tetragonal BaHf2O6Sn (space group P4/mmm), at a pressure of 2 GPa; PBEsol; V/N 14.0 Å3/atom
monoclinic O10P4SbTa (space group Pc), biaxial ε∥ = -1%, (010) plane; r2SCAN+D3(BJ)-ATM; theoretical energy band gap 1.84 eV
trigonal HfO6SnZr (space group P3m1), at a pressure of 15 GPa; PBE; lattice constant a 3.513 Å; cell length c 8.854 Å; ρ 8.500 g cm⁻³; mean nearest-neighbor separation 2.161 Å; minimum distance from O to its nearest neighbors 2.155 Å; maximum distance from O to its first-shell neighbors 2.529 Å
rhombohedral bismuth ferrite (space group R3c), under uniaxial strain of +2% in the [0001] direction, other dimensions fixed; PBEsol; net spin moment 0.00 μB per atom; vs observed: BiFeO3 (perovskite): saturation moment per atom 0.01 μB (in a saturating field, 5 K, weak ferromagnetism of canted antiferromagnet, epitaxial film, SQUID magnetometry)
hexagonal Ga2SSe (space group P-6m2), P-6m2 configuration, 0% heteroatomic pairs; MACE-MPA-0+D3(BJ) (machine-learned potential); relative energy taking the P-6m2 atomic ordering with 33% unlike-species pairs as zero -3.146 meV/atom
10H-SiC (space group P3m1), +2.4% biaxial strain in the (0001) plane; LDA; theoretical energy band gap 1.81 eV; vs observed: unstrained SiC (α, P63mc): band gap 3.0 eV (300 K)
matlockite-type bismuth oxide iodide, biaxial ε∥ = -0.8%, (001) plane; PBE+D3(BJ); (001) out-of-plane strain 0.795 %
monoclinic GeNi4Si3 (space group P21), at a pressure of 8 GPa; PBEsol; V/N 11.7 Å3/atom
rhombohedral NiRuSi4 (space group R-3m), at a pressure of 2.5 GPa; PET-OMAD-S (machine-learned potential); V/N 13.7 Å3/atom
Ga3AlAs3Sb (space group Cm); r2SCAN; heat of formation -0.41 eV atom⁻¹
rock-salt ScN (space group Fm-3m); HSE06; theoretical energy band gap 0.93 eV; vs observed: band gap 0.9 eV
cubic B6Cr3Ni20 (space group Fm-3m); PBE; V/N 9.9 Å3/atom
Fe2CoPd2Ni (space group Amm2), +1.5% uniaxial strain along [010]; EAM (force field); strain energy Es 0.742 meV/atom; uniaxial stress (tension positive) 1.284 GPa
cubic ReO3 (space group Pm-3m), at 5 GPa; PET-OMat-S (machine-learned potential); V/N 13.3 Å3/atom; vs observed: ReO3 (Pm-3m) at ambient pressure: volume 13.02 Å³/atom (diffraction)
Ga4PAs3 (space group R3m), +1% biaxial strain in the (0001) plane; PBE0; theoretical energy band gap 1.70 eV; vs observed: Ga4PAs3 (alloy, F-43m): band gap 1.72 eV (film, photoluminescence)
rhombohedral In2N5Sc2Y (space group R-3m), uniaxially strained by -1% along [1-100]; PW91; theoretical lowest direct band-gap energy E_dir 1.787 eV
hexagonal Al2Mn6Pt (space group P-62m), at a pressure of 5 GPa; SCAN (remark: doubtful); theoretical energy band gap 0.00 eV
tetragonal CeO6SnSr2 (space group P4/mmm); HSE06; theoretical energy band gap 4.51 eV
hexagonal CGeNb2 (space group P63/mmc), lattice parameters set to Nb2CSn values; LDA (VWN); electronic DOS in a window of about ±0.2 eV centered on the Fermi energy 0.478 states/eV per atom
trigonal Mo2Se3Te (space group P-3m1); HSE06@PBE; theoretical lowest direct band-gap energy E_dir 1.327 eV; vs observed: Mo2Se3Te (alloy, P63/mmc): optical gap 1.42 eV (1 layer, photoluminescence peak)
Hf2GeSiO8 (space group I-4), -3% uniaxial strain along [100]; PBEsol; theoretical lowest direct band-gap energy E_dir 4.777 eV
tetragonal CdCoO3 (space group P4/mmm), P4/mbm symmetry prior to optimization; SevenNet-l3i5 (machine-learned potential) (remark: doubtful: it relaxed to a cell whose proportions differ from the given one's by over 8%); V/N 10.7 Å3/atom
orthorhombic Ga3NP2 (space group Cmc21); PBEsol; maximum distance from Ga to its first-shell neighbors 1.999 Å
tetragonal MoN2V (space group P4/mmm); PBE; electronic DOS in a window of about ±0.2 eV centered on the Fermi energy 0.828 states/eV per atom; ⟨vF⟩ 3.646 10⁵ m/s; spin polarization P close to the Fermi level 16.13 %; maximum local spin moment 0.804 Bohr magnetons
Tl4O3, sheet, -2% biaxial strain in its plane; HSE06@PBE; conduction band minimum below the vacuum level 3.42 eV
rhombohedral Ge3N8Si3 (space group R3), biaxial ε∥ = -1.2%, (10-10) plane; MACE-MPA-0 (machine-learned potential); V/N 10.6 Å3/atom
cubic MoC (space group Fm-3m); PBE (remark: without LO-TO splitting); maximum zone-center phonon frequency (no LO-TO splitting) 377 1/cm
monoclinic C4NbTa4W3 (space group Pm); PBEsol; V/N 13.1 Å3/atom
Mo2Ti2Si3Ge (space group Pm); PET-OMat-S (machine-learned potential); V/N 15.3 Å3/atom
orthorhombic CuInO6Sn2 (space group Pmm2), uniaxially strained by -2.4% along [001]; MACE-MPA-0 (machine-learned potential); strain energy Es 2.203 meV/atom; uniaxial stress (tension positive) -1.977 GPa
rhombohedral cadmium metagermanate (space group R-3c), biaxial ε∥ = +1%, (0001) plane; r2SCAN; theoretical energy band gap 1.59 eV
MoSe2, sheet, on the lattice of MoS2; PBEsol; VBM depth below vacuum 5.20 eV